DFT results

Q: What does PBEsol give for SnPbIn2Rb2 in P4mm, #99?
A: The 589 nm refractive index is 3.510, the 193 nm refractive index is 0.389 and the Im(ñ) at 193 nm is 1.349.

Q: What does HSE06 give for MgRuBa2N in P4/mmm, #123 (remark: without LO-TO splitting)?
A: The highest optical phonon frequency at Γ is 595 cm⁻¹.

Task: estimate the PBEsol result for LiNi4Sb2 in R-3m.
Answer: electronic density of states near the Fermi level (within about 0.2 eV) 0.778 states/eV per atom

Q: What does SevenNet-0 (machine-learned potential) give for SrBaO4 in C2/m, #12 (under an applied pressure of 4 GPa) (remark: doubtful)?
A: The cell volume per atom is 15.2 Å3/atom.

Task: estimate the BEEF-vdW result for mu-Co6Nb7 (under an applied pressure of 12 GPa).
Answer: electronic density of states near the Fermi level (within about 0.4 eV) 1.027 states/eV per atom

Q: What does PET-MAD-S 1.6+D3(BJ) (machine-learned potential) give for Li2HPS4 in P1, #1 (uniaxial [100] strain of -3%, laterally clamped)?
A: The strain energy is 2.254 meV/atom and the uniaxial tensile stress (negative in compression) is -1.365 GPa.

Task: estimate the MACE-MPA-0 (machine-learned potential) result for Au3Ta5 in P4/mmm, #123.
Answer: frequency of the lowest Γ-point optical mode (negative values denote imaginary frequencies) 23.15 cm⁻¹

Task: estimate the PET-MAD-S 1.6 (machine-learned potential) result for AgCu3 in C2/m.
Answer: cell volume per atom 13.0 Å3/atom

Q: What does PBEsol give for Ni2Co7Y3 in R-3m, #166?
A: The unit-cell parameter a is 4.859 Å, the lattice constant c is 24.30 Å, the volumetric mass density is 7.986 g/cm3 and the nearest-neighbor distance averaged over all atoms is 2.524 Å.

Task: estimate the PBEsol result for Pt2Nb in Immm, #71.
Answer: B_0 273 GPa

Task: estimate the r2SCAN+rVV10+SOC result for La3Ga4 in Immm.
Answer: electronic density of states near the Fermi level (within about 0.2 eV) 0.580 states/eV per atom

Task: estimate the r²SCAN result for Hg2Cd3S5 in Imm2, #44.
Answer: volumetric mass density 5.798 g/cm3, nearest-neighbor distance averaged over all atoms 2.551 Å, unit-cell parameter a 4.179 Å, cell length b 20.86 Å, lattice constant c 5.904 Å and avg. NN distance at the S site (4 neighbors) 2.557 Å

Task: estimate the LDA result for N in P6_3/mmc, #194.
Answer: hole effective mass (harmonic mean over directions) 2.523 m₀

Task: estimate the PBEsol result for VSrF6 in C2/m, #12 (with the lattice vectors of SrMoF6).
Answer: nearest-neighbor distance averaged over all atoms 1.934 Å and avg. NN distance at the V site (6 neighbors) 1.858 Å

Q: What does PBEsol give for Pd2AgCu2In in P3m1 (on the lattice of Ni2AgCu2In)?
A: The nearest-neighbor distance averaged over all atoms is 2.536 Å and the average Pd-site bond length (first coordination sphere) is 2.694 Å.

Q: What does PBEsol give for SnAg2GeSi2P6 in P1, #1 (P1 site ordering, fraction of unlike pairs = 50%)?
A: The electronic density of states near the Fermi level (within about 0.4 eV) is 0.132 states/eV per atom and the configurational energy relative to the ordered P1 structure containing 71% unlike pairs is -1.449 meV/atom.

Task: estimate the PBEsol result for Li3SbSSe3 in R3m, #160.
Answer: ΔE_f -0.69 eV/atom

Q: What does HSE06 give for Rh4Ti4Sb3As in P-43m, #215?
A: The calculated electronic band gap is 1.55 eV.

Task: estimate the rVV10 result for C6H4N2O in P21/c (at 1 GPa) (remark: doubtful).
Answer: hole effective mass (harmonic mean over directions) 4.508 m₀

Q: What does r²SCAN give for NaHS in P2_1/m, #11?
A: The elastic-constant Debye temperature T_D is 317.5 K.

Q: What does PBEsol give for CoRuTa2 in P4/mmm, #123 (under an applied pressure of 8 GPa)?
A: The net magnetization is 0.00 μB per atom.

Q: What does rVV10 give for C16H14IN3S2 in P1, #1 (under an applied pressure of 3 GPa)?
A: The average electron effective mass is 2.89 m₀.

Q: What does rMS-RPBEl give for AlNb8 in I4/mmm, #139?
A: The calculated electronic band gap is 0.00 eV.

Task: estimate the r²SCAN result for IrGe in Pnma (at 9 GPa).
Answer: cell volume per atom 15.0 Å3/atom
When IrGe (Pnma) at ambient pressure is measured, the volume is 15.37 Å³/atom (diffraction).

Task: estimate the PET-OMat-S (machine-learned potential) result for TiCaK2Se4 in P-1, #2 (chemically ordered, P-1).
Answer: cell volume per atom 27.4 Å3/atom

Q: What does r2SCAN+D3(BJ) give for V4Se7S in P3m1, #156 (spin polarisation off)?
A: The electronic density of states near the Fermi level (within about 0.4 eV) is 0.641 states/eV per atom and the total energy referenced to the ferromagnetically initialised calculation is 143.6 meV per V atom.

Task: estimate the rMS-RPBEl result for Ti2WMoS8 in Pmm2 (remark: doubtful).
Answer: Im(ñ) at 589 nm 0.693

Q: What does PBEsol give for TiVO4 in C2/m?
A: The largest on-site spin moment is 0.871 Bohr magnetons.

Q: What does QSGW give for CdCl2-type CoCl2 in R-3m, #166?
A: The calculated electronic band gap is 7.76 eV.
In experiments on it, the optical gap is 3.35 eV (single crystal, charge-transfer absorption edge).

Q: What does r²SCAN give for AlPb2AgLa in I-4m2, #119?
A: The electronic density of states near the Fermi level (within about 0.2 eV) is 0.362 states/eV per atom.

Q: What does MACE-MPA-0 (machine-learned potential) give for Al2Ga5P3Sb4 in R3m, #160?
A: The B_0 is 59 GPa.

Q: What does BLYP give for SnMnTl2Te4 in I-42m, #121?
A: The largest on-site spin moment is 4.489 Bohr magnetons.